When undoped CdSnO3 (ilmenite, R-3) is measured, the band gap is 3.07 eV. Within HSE06, the C<sub>i</sub><sup>0</sup> defect in ilmenite CdSnO<sub>3</sub> (space group R-3) (40-atom host supercell) is found to have a calculated widest band gap in the vicinity of the Fermi level of 2.467 eV and a calculated energy separation between the highest filled and lowest empty states of 0.490 eV.
Within PBEsol, a neutral In vacancy in Mg4Pd3In (space group P4/mmm) (32-atom cell) is found to have an electronic DOS in a window of about ±0.4 eV centered on the Fermi energy of 0.344 states/eV per atom.
Experiment gives undoped SrTiO3 (perovskite, I4/mcm) a band gap of 3.22 eV (single crystal, 8 K, photoluminescence). Within HSE06, the Re<sub>Ti</sub> defect in antiferrodistortive SrTiO<sub>3</sub> (substitution level 1/8) (remark: doubtful) is found to have a calculated widest band gap in the vicinity of the Fermi level of 1.434 eV.
Within r2SCAN, the Sn<sub>Al</sub> defect (4-fold site) in Sr<sub>3</sub>Pd<sub>2</sub>Al<sub>9</sub> (space group Immm) (x_Sn = 11.1%) is found to have an electronic DOS in a window of about ±0.4 eV centered on the Fermi energy of 0.375 states/eV per atom.
Measurements on undoped Hg3AsS4Br (P63mc) find a band gap of 2.43 eV (optical absorption). Within r2SCAN, Cu substituting for Hg in Hg3AsS4Br (space group P63mc) (1 in 12) is found to have a calculated widest band gap in the vicinity of the Fermi level of 1.231 eV and a calculated energy separation between the highest filled and lowest empty states of 0.272 eV.
Within PBEsol, the Bi<sub>Sn</sub> defect in ZnIn<sub>2</sub>SnO<sub>6</sub> (space group R3) (substitution level 1/7) (remark: doubtful: the moment doesn't fit the electron count, so bands are partly filled on this k-mesh) is found to have a net spin magnetisation per cell of 0.750 μ_B and a largest atomic spin magnetic moment of 0.110 μ_B.
The Vac<sub>In</sub><sup>0</sup> defect in Mg<sub>7</sub>In (space group Fm-3m) (64-atom host supercell) was studied in HSE06 (remark: doubtful), where its electronic DOS in a window of about ±0.4 eV centered on the Fermi energy equals 0.354 states/eV per atom.
AuCu<sub>3</sub>Al<sub>2</sub> (space group I4<sub>1</sub>/amd) was studied in r2SCAN, where its electronic DOS in a window of about ±0.4 eV centered on the Fermi energy equals 0.217 states/eV per atom.
Within HSE06, B1 Rh2 Zn1 (space group Cmcm, no. 63) is found to have a calculated energy band gap of 0.00 eV.
The Co<sub>Ru</sub> defect (next to 4 Al and 4 Ti) in Ti<sub>2</sub>Ru<sub>3</sub>IrAl<sub>2</sub> (space group P4/mmm) (substitution level 1/12) was studied in r²SCAN+rVV10, where its energy of substitution equals 0.66 eV.
The Cr<sub>Ta</sub><sup>0</sup> defect (site 1 of 2) in Ti<sub>2</sub>CrTa<sub>3</sub>C<sub>6</sub> (space group C2/m) (24-atom host supercell) was studied in PBEsol, where its mean outward relaxation of the nearest neighbours around the defect equals -0.040 Å and its maximum atomic displacement in the host lattice equals 0.098 Å.
A (10-10) slab of GdPdAl (thickness of about 12 Å, with substitution of the outermost Gd by Sc) was studied in r2SCAN, where its electronic DOS in a window of about ±0.2 eV centered on the Fermi energy equals 0.631 states/eV per atom, its spin polarization around the Fermi energy equals 15.43 % and its largest atomic spin magnetic moment equals 7.152 μ_B.
Within rVV10, CrCoTe<sub>2</sub>Br<sub>2</sub> (space group P-1) is found to have a density ρ of 5.743 g/cm^3, a mean distance to the closest neighbouring atom of 2.582 Å, a unit-cell parameter a of 7.074 Å, a lattice constant b of 7.366 Å, a unit-cell parameter c of 7.419 Å and an avg. distance from Co to its 6 NNs of 2.583 Å.
Within MS-PBEl, a neutral Ir vacancy (site 3 of 3) in Hf2Ir5Pt (space group Pbam) (32-atom cell, from the pure elements) (remark: doubtful: it includes the strain energy of another functional's geometry) is found to have an E<sub>f</sub> of 3.23 eV.
Within LDA, Zr<sub>2</sub>GaN (space group R3m) is found to have an electronic DOS in a window of about ±0.2 eV centered on the Fermi energy of 0.410 states/eV per atom and an average electron speed at the Fermi level of 4.191 10⁵ m/s.
Within PET-OMat-S (machine-learned potential), LaPdIn<sub>4</sub> (space group Cmcm) (remark: without LO-TO splitting) is found to have a highest phonon wavenumber at q = 0 (without LO–TO splitting) of 187 cm^-1.